Simulation summary

Task: estimate the r²SCAN+D3(BJ) result for TiMoS4 in P-6m2.
Answer: volume 18 Å³/atom

Task: estimate the rigid-ion Morse (force field) result for tetragonal perovskite BTO (uniaxial strain ε = +0.5% along [100]) (remark: doubtful).
Answer: volume 13 Å³/atom
In experiments on unstrained BaTiO3 (P4mm), the volume is 12.86 Å³/atom (diffraction).

Q: What does MACE-MPA-0 (machine-learned potential) give for Pd2Si in P63/mmc (at 6 GPa)?
A: The volume is 14 Å³/atom.
When Pd2Si (P-62m) at ambient pressure is measured, the volume is 13.94 Å³/atom (diffraction).

Q: What does DFT-PBEsol give for Sn$_2$Sc$_2$O$_7$ in Fd$\bar{3}$m, no. 227?
A: The volume is 12 Å³/atom.

Q: What does SevenNet-0 (machine-learned potential) give for lanthanum orthoantimonate (LaSbO$_4$) in Cmc2$_1$, no. 36?
A: The volume is 14 Å³/atom.

Task: estimate the DFT-PBE result for Ta$_3$SbO$_{10}$ in P4mm, no. 99 (at 9 GPa).
Answer: volume 18 Å³/atom

Q: What does SevenNet-0 (machine-learned potential) give for Ba8As4OH2 in I4/mmm (+1% uniaxial strain along [001])?
A: The volume is 32 Å³/atom.

Q: What does DFT-r2SCAN give for BiCd$_4$YO$_4$ in P4/mmm, no. 123?
A: The volume is 18 Å³/atom.